DFT results

Formula & Space group & Case & Method & Remark & Result & experiment \\
\hline
magnesium aluminum oxide spinel & - & uniaxially strained by +0.8% along [110] & r²SCAN & - & average volume per atom 9.4 Å3/atom & unstrained MgAl2O4 (Fd-3m): volume 9.45 Å³/atom (diffraction) \\
tetragonal beryllium selenide (BeSe) & P4$_2$/mnm & - & BEEF-vdW & - & computed minimum direct band gap 3.539 eV & BeSe (zincblende, F-43m): smallest direct gap 5.5 eV (direct gap at zone centre) \\
monoclinic HgTlBiSnBr$_4$ & Cm & - & HSEsol & - & conduction-band effective mass 0.29 m_0 & - \\
tetragonal KNaLi$_2$Se$_2$ & P4mm & - & GGA-PBEsol & - & ε(0) 10.9 & - \\
cubic Ti$_7$Ge & Pm-3 & in the unit cell of V$_7$Ge & r²SCAN & without LO-TO splitting & highest-frequency Γ mode without LO–TO splitting 325 cm-1 & - \\
NaGaBr3 & C2/m & - & GGA-PBEsol & - & conduction-band effective mass 1.14 m_0 & - \\
NiF3 & Pm-3m & - & r²SCAN & - & average volume per atom 12.6 Å3/atom & - \\
tetragonal Ta$_2$Ir & I4/mmm & - & GGA-PBEsol & without LO-TO splitting & highest-frequency Γ mode without LO–TO splitting 187 cm-1 & - \\
orthorhombic CaAg & Cmcm & - & AM05 & - & density of electronic states g(E) within roughly 0.2 eV on either side of the Fermi level 0.586 states/eV per atom; average Fermi velocity 5.594 10⁵ m/s & - \\
cubic Rh$_3$Sn & Pm-3m & in the unit cell of Ni$_3$Sn & r²SCAN & - & computed E$_{gap}$ 0.00 eV & - \\
SrTiSi2O7 & Cmcm & - & evGW0@r²SCAN & - & computed E$_{gap}$ 7.60 eV & - \\
tetragonal Au$_3$Zn & P4/mmm & - & r²SCAN & - & lowest zone-centre optic mode frequency (negative when imaginary) 58.29 cm-1; phonon-limited in-plane resistivity ρ$_{ab}$ at 300 K 7.110 μΩ·cm; ρ$_c$ (phonon-limited, 300 K) 7.923 μΩ·cm; λ 0.439; electron mean free path at 300 K 12.93 nm & - \\
Sr2AuO2Br & R-3m & - & GGA-PBEsol & - & ε(0) 8.5 & - \\
orthorhombic Mg$_2$HgZnTe$_4$ & Pmm2 & - & N12 & - & lowest zone-centre optic mode frequency (negative when imaginary) 28.79 cm-1 & - \\
monoclinic NaAlSe$_2$ & C2/c & +1.6% isotropic strain within the (001) plane & DFT-LDA & doubtful: it relaxed to a cell whose proportions differ from the given one's by over 8% & energy difference ΔE with respect to the unstrained lattice 1.407 meV per atom; average in-plane stress (σ$_{xx}$ + σ$_{yy}$)/2 (tensile > 0) 0.602 GPa & - \\
triclinic Sc$_4$La$_3$BiO$_{12}$ & P1 & under biaxial strain of +2% in the (001) plane, other dimensions fixed & GGA-PBEsol & without LO-TO splitting & highest-frequency Γ mode without LO–TO splitting 651 cm-1 & - \\
hexagonal CaBi & P6$_3$/mmc & +1.6% isotropic strain within the (0001) plane & HSE & - & average volume per atom 35.9 Å3/atom & - \\
Al$_2$GaInSb$_2$As$_2$ & Cm, monoclinic & +3.6% uniaxial strain along [010], other dimensions held & PET-MAD-S 1.6 (machine-learned potential) & without LO-TO splitting & highest-frequency Γ mode without LO–TO splitting 329 cm-1 & - \\
SiGe3O8 & P2 & - & DFT-LDA & doubtful: it includes the strain energy of another functional's geometry & alloy formation enthalpy from the Pbcn parent compounds GeO$_2$ and SiO$_2$ 13.03 meV per atom & - \\
tetragonal Lu$_2$PdAg & P4/mmm & uniaxially strained by +1% along [110] & r²SCAN & - & computed E$_{gap}$ 0.00 eV & - \\
W2Co3Al & Cmmm & -3.6% biaxial strain in the (001) plane & PET-OMat-S (machine-learned potential) & - & lowest zone-centre optic mode frequency (negative when imaginary) 65.57 cm-1 & - \\
monoclinic KRbAl$_2$Te$_4$ & P2/m & - & r²SCAN+D3(BJ) & - & conduction-band effective mass 0.70 m_0 & - \\
rhombohedral In$_3$AlP$_2$As$_2$ & R3m & - & HSE & - & computed minimum direct band gap 1.260 eV & - \\
monoclinic Ga$_2$SeTe$_2$ & Cc & - & r²SCAN & - & ε(0) 11.4 & - \\